At the DFT-r2SCAN level, Ca$_{2}$Ir$_{12}$Si$_{7}$ (P$\bar{6}$, no. 174) shows a modulus of rigidity of 94.5 GPa, a Young's modulus of 250 GPa, a Poisson's ratio (μ) of 0.32, a calculated density of 13.7 g/cm³, a bulk modulus of 237 GPa and a universal anisotropy index A^U of 0.37. According to DFT-r2SCAN, LuMn$_{6}$Sn$_{6}$ (P6/mmm, no. 191) has a modulus of rigidity of 49.8 GPa, a Young's modulus of 119 GPa, a Poisson's ratio (μ) of 0.20, a calculated density of 8.17 g/cm³, a bulk modulus of 64.2 GPa and a universal anisotropy index A^U of 0.11. According to DFT-r2SCAN, Zr$_{2}$CoNi$_{3}$Si$_{4}$ (P$\bar{4}$m2, no. 115) has a modulus of rigidity of 82.4 GPa, a Young's modulus of 215 GPa, a Poisson's ratio (μ) of 0.31, a calculated density of 6.52 g/cm³, a bulk modulus of 185 GPa and a universal anisotropy index A^U of 0.72. According to DFT-r2SCAN, ZrRh2 (Pnma) has a modulus of rigidity of 57.6 GPa, a Young's modulus of 158 GPa, a Poisson's ratio (μ) of 0.37, a calculated density of 10.2 g/cm³, a bulk modulus of 203 GPa and a universal anisotropy index A^U of 0.27. At the DFT-r2SCAN level, CaCrRhP$_{2}$ (I$\bar{4}$m2, no. 119) shows a modulus of rigidity of 76.7 GPa, a Young's modulus of 187 GPa, a Poisson's ratio (μ) of 0.22, a calculated density of 5.37 g/cm³, a bulk modulus of 111 GPa and a universal anisotropy index A^U of 0.11. According to DFT-r2SCAN, IrSb2 (P21/c) has a modulus of rigidity of 82.5 GPa, a Young's modulus of 204 GPa, a Poisson's ratio (μ) of 0.24, a calculated density of 10.8 g/cm³, a bulk modulus of 127 GPa and a universal anisotropy index A^U of 0.53. As measured, it has a density of 11.17 g/cm³ (arsenopyrite, 298 K). At the DFT-r2SCAN level, Sr$_{2}$InGa (P2$_{1}$/m, no. 11) shows a modulus of rigidity of 20.5 GPa, a Young's modulus of 50.1 GPa, a Poisson's ratio (μ) of 0.22, a calculated density of 4.48 g/cm³, a bulk modulus of 28.9 GPa and a universal anisotropy index A^U of 0.89. According to DFT-r2SCAN, La$_{2}$Ru$_{2}$Sn (C2/c, no. 15) has a modulus of rigidity of 27.2 GPa, a Young's modulus of 74.0 GPa, a Poisson's ratio (μ) of 0.36, a calculated density of 8.37 g/cm³, a bulk modulus of 87.7 GPa and a universal anisotropy index A^U of 0.47. According to DFT-r2SCAN, Y2PtAu3Al4 (P-4m2) has a modulus of rigidity of 39.5 GPa, a Young's modulus of 107 GPa, a Poisson's ratio (μ) of 0.35, a calculated density of 9.29 g/cm³, a bulk modulus of 117 GPa and a universal anisotropy index A^U of 0.22. According to DFT-r2SCAN, CoCu$_{2}$Al$_{7}$ (P4/mnc, no. 128) has a modulus of rigidity of 73.6 GPa, a Young's modulus of 184 GPa, a Poisson's ratio (μ) of 0.25, a calculated density of 4.36 g/cm³, a bulk modulus of 124 GPa and a universal anisotropy index A^U of 0.09. At the DFT-r2SCAN level, Ca5Ga2Al3Sn (P-6m2) shows a modulus of rigidity of 30.2 GPa, a Young's modulus of 74.9 GPa, a Poisson's ratio (μ) of 0.24, a calculated density of 3.32 g/cm³, a bulk modulus of 47.5 GPa and a universal anisotropy index A^U of 0.03. According to r²SCAN+U, Mn$_{7}$CrO$_{16}$ (P2/m, no. 10) has a modulus of rigidity of 72.0 GPa, a Young's modulus of 178 GPa, a Poisson's ratio (μ) of 0.24, a calculated density of 4.35 g/cm³, a bulk modulus of 112 GPa and a universal anisotropy index A^U of 0.52. According to DFT-r2SCAN, Rb3VO(CO3)(O2)2 (Cm) has a modulus of rigidity of 11.9 GPa, a Young's modulus of 31.3 GPa, a Poisson's ratio (μ) of 0.32, a calculated density of 3.45 g/cm³, a bulk modulus of 28.3 GPa and a universal anisotropy index A^U of 0.57. At the r²SCAN+rVV10 level, SrPtSb (P6$_{3}$/mmc, no. 194) shows a modulus of rigidity of 26.9 GPa, a Young's modulus of 71.7 GPa, a Poisson's ratio (μ) of 0.33, a calculated density of 8.37 g/cm³, a bulk modulus of 61.6 GPa and a universal anisotropy index A^U of 0.77. According to DFT-r2SCAN, La$_{2}$RuAgC (P4/mmm, no. 123) has a modulus of rigidity of 38.0 GPa, a Young's modulus of 101 GPa, a Poisson's ratio (μ) of 0.32, a calculated density of 7.40 g/cm³, a bulk modulus of 91.7 GPa and a universal anisotropy index A^U of 3.6. At the DFT-r2SCAN level, LuNi$_{5}$ (P6/mmm, no. 191) shows a modulus of rigidity of 83.5 GPa, a Young's modulus of 216 GPa, a Poisson's ratio (μ) of 0.29, a calculated density of 10 g/cm³, a bulk modulus of 172 GPa and a universal anisotropy index A^U of 0.11. According to DFT-r2SCAN, Hf2Co3CuAl2 (P3m1) has a modulus of rigidity of 78.9 GPa, a Young's modulus of 200 GPa, a Poisson's ratio (μ) of 0.27, a calculated density of 9.27 g/cm³, a bulk modulus of 143 GPa and a universal anisotropy index A^U of 0.03. At the r²SCAN+U level, Ba3NiRu2O9 (P-3m1) shows a modulus of rigidity of 84.3 GPa, a Young's modulus of 213 GPa, a Poisson's ratio (μ) of 0.27, a calculated density of 6.97 g/cm³, a bulk modulus of 152 GPa and a universal anisotropy index A^U of 0.13. At the r²SCAN+U level, ZrMoO$_{4}$ (C2/m, no. 12) shows a modulus of rigidity of 95.7 GPa, a Young's modulus of 251 GPa, a Poisson's ratio (μ) of 0.31, a calculated density of 5.66 g/cm³, a bulk modulus of 217 GPa and a universal anisotropy index A^U of 2.1. At the DFT-r2SCAN level, Ti$_{3}$FePd$_{12}$ (P4/mmm, no. 123) shows a modulus of rigidity of 91.5 GPa, a Young's modulus of 237 GPa, a Poisson's ratio (μ) of 0.30, a calculated density of 10.4 g/cm³, a bulk modulus of 194 GPa and a universal anisotropy index A^U of 0.43. According to DFT-r2SCAN, VNi$_{2}$Al$_{5}$ (I4/mmm, no. 139) has a modulus of rigidity of 90.3 GPa, a Young's modulus of 225 GPa, a Poisson's ratio (μ) of 0.24, a calculated density of 4.76 g/cm³, a bulk modulus of 146 GPa and a universal anisotropy index A^U of 0.42. According to DFT-r2SCAN, neodymium oxyselenide (P$\bar{3}$m1, no. 164) has a modulus of rigidity of 57.6 GPa, a Young's modulus of 147 GPa, a Poisson's ratio (μ) of 0.27, a calculated density of 6.78 g/cm³, a bulk modulus of 108 GPa and a universal anisotropy index A^U of 0.11. At the DFT-r2SCAN level, BaRhPdSn2 (P4/nmm) shows a modulus of rigidity of 30.9 GPa, a Young's modulus of 82.1 GPa, a Poisson's ratio (μ) of 0.33, a calculated density of 8.12 g/cm³, a bulk modulus of 79.2 GPa and a universal anisotropy index A^U of 0.56. At the DFT-r2SCAN level, Y$_{6}$Ir$_{5}$Au (Immm, no. 71) shows a modulus of rigidity of 44.6 GPa, a Young's modulus of 120 GPa, a Poisson's ratio (μ) of 0.35, a calculated density of 11.5 g/cm³, a bulk modulus of 131 GPa and a universal anisotropy index A^U of 0.18. At the DFT-r2SCAN level, ScTiW$_{2}$C$_{3}$ (Cm, no. 8) shows a modulus of rigidity of 137 GPa, a Young's modulus of 337 GPa, a Poisson's ratio (μ) of 0.23, a calculated density of 9.81 g/cm³, a bulk modulus of 196 GPa and a universal anisotropy index A^U of 0.67. At the DFT-r2SCAN level, Sr$_{6}$PdAu$_{2}$ (Pnnm, no. 58) shows a modulus of rigidity of 9.3 GPa, a Young's modulus of 24.4 GPa, a Poisson's ratio (μ) of 0.31, a calculated density of 4.61 g/cm³, a bulk modulus of 21.6 GPa and a universal anisotropy index A^U of 0.10. According to DFT-r2SCAN, RhGaSn (F-43m) has a modulus of rigidity of 28.4 GPa, a Young's modulus of 78.9 GPa, a Poisson's ratio (μ) of 0.39, a calculated density of 8.51 g/cm³, a bulk modulus of 118 GPa and a universal anisotropy index A^U of 0.06. According to r²SCAN+U, NiMn$_{3}$Cr$_{2}$(PO$_{4}$)$_{6}$ (P1, no. 1) has a modulus of rigidity of 51.7 GPa, a Young's modulus of 139 GPa, a Poisson's ratio (μ) of 0.35, a calculated density of 3.59 g/cm³, a bulk modulus of 149 GPa and a universal anisotropy index A^U of 0.45. At the DFT-r2SCAN level, monazite-type yttrium(III) phosphate shows a modulus of rigidity of 66.3 GPa, a Young's modulus of 171 GPa, a Poisson's ratio (μ) of 0.29, a calculated density of 4.48 g/cm³, a bulk modulus of 135 GPa and a universal anisotropy index A^U of 0.28. As measured, YPO4 (xenotime, I41/amd) has a density of 4.27 g/cm³. As measured, YPO4 (zircon, I41/amd) has a bulk modulus of 149 GPa (300 K, synchrotron powder XRD). At the DFT-r2SCAN level, LaPtGaAl$_{2}$ (I4mm, no. 107) shows a modulus of rigidity of 50.5 GPa, a Young's modulus of 130 GPa, a Poisson's ratio (μ) of 0.28, a calculated density of 7.57 g/cm³, a bulk modulus of 99.2 GPa and a universal anisotropy index A^U of 0.10. According to DFT-r2SCAN, LaRh$_{2}$GeBi (P4/nmm, no. 129) has a modulus of rigidity of 36.4 GPa, a Young's modulus of 99.0 GPa, a Poisson's ratio (μ) of 0.36, a calculated density of 9.89 g/cm³, a bulk modulus of 118 GPa and a universal anisotropy index A^U of 0.57. According to r²SCAN+rVV10, Bi2AlSe2BrCl4 (P-1) has a modulus of rigidity of 13.2 GPa, a Young's modulus of 33.4 GPa, a Poisson's ratio (μ) of 0.27, a calculated density of 4.94 g/cm³, a bulk modulus of 23.0 GPa and a universal anisotropy index A^U of 1.2.